Formula; Symmetry; Case; Functional; Result; measured
LaYAl2O6; R32; -2.4% biaxial strain in the (0001) plane; PBEsol; strain normal to the (0001) plane 1.279 %; -
hessite (Ag2Te); -; -; MACE-MPA-0 (machine-learned potential); volume 23.5 Å³ per atom; volume = 22.61 Å³/atom (diffraction)
LuSbAs; C2; -; PET-OMat-S (machine-learned potential); formation energy -0.73 eV per atom; -
PbCaTiSnO6; No. 216; -; PBEsol; volume 12.5 Å³ per atom; -